First-principles data

Within OFR2, Ir5 W1 (Cmmm, orthorhombic) is found to have a theoretical band gap of 0.0 eV.
ordered IrBiSe0.5S0.5 (P2_1, monoclinic) was studied in GGA-PBEsol, where its theoretical band gap equals 0.6 eV.
Cu5 Rh1 (P2/m, monoclinic) was studied in HISS, where its theoretical band gap equals 0.0 eV.
rock-salt HfN (Fm-3m) (+1.6% uniaxial strain along [111]) was studied in LDA, where its theoretical band gap equals 0.0 eV. In experiments on unstrained HfN (Fm-3m), the band gap is 0 eV (a metal, no gap).
Mg1 O5 Zr2 (Cmcm, orthorhombic) was studied in HSE, where its theoretical band gap equals 6.1 eV.
Within GGA-PBEsol, ordered SrZnGe0.5Sn0.5 (P-6m2, hexagonal) is found to have a theoretical band gap of 0.0 eV.
Ag2 Cu1 Ge1 S4 (I-4, tetragonal) (lattice parameters set to Ag2CuSiS4 values) was studied in HSE, where its theoretical band gap equals 0.0 eV.
Cs6 O1 Se2 (P-3m1, trigonal) was studied in HSE, where its theoretical band gap equals 2.8 eV.
Within mTASK, SnZrGe2O7 (C2) is found to have a theoretical band gap of 4.3 eV.
Within HSE, Ag1 Ba1 Cd2 Ge1 (I4mm, tetragonal) is found to have a theoretical band gap of 0.0 eV.
SrLa2Al2 (Cmmm) was studied in rVV10, where its theoretical band gap equals 0.0 eV.
Within evGW@r²SCAN, SrHfO3 (strontium hafnate) (Imma, orthorhombic) (lattice parameters set to SrPtO3 values) is found to have a theoretical band gap of 6.5 eV. As measured, unstrained SrHfO3 (cubic perovskite, Pm-3m) has a band gap of 6.1 eV.